Calculations on YCuAs2 (yttrium copper arsenide) in P4/nmm (spin-unpolarized) with DFT (r2SCAN) yield an atomic volume of 19 Å^3/atom. In the lab, YCuAs2 (P4/nmm) shows a volume of 18.67 Å³/atom (293 K, diffraction). Calculations on LuInF6 in R-3 with r²SCAN+U yield an atomic volume of 17 Å^3/atom. With DFT-PBE, we obtain for SrAg4As2 (strontium silver arsenide) in R-3m an atomic volume of 21 Å^3/atom. With HSE06+D3, we obtain for FrAlHBr3 in P21/c an atomic volume of 32 Å^3/atom. Calculations on the Nd-Mg compound NdMg3 in R-3m with DFT-PBE yield an atomic volume of 27 Å^3/atom. When NdMg3 (Fm-3m) is measured, the volume is 25.23 Å³/atom (diffraction). With DFT (r2SCAN), we obtain for Y2NiSi2 (yttrium nickel silicide) in Amm2 an atomic volume of 20 Å^3/atom. Calculations on Cs2Sn2IBr5 in Pmc21 with r²SCAN+rVV10 yield an atomic volume of 39 Å^3/atom. Calculations on AgF2 (silver(II) fluoride) in C2/m with r²SCAN+rVV10 yield an atomic volume of 13 Å^3/atom. When AgF2 (Pbca) is measured, the volume is 13.80 Å³/atom (diffraction).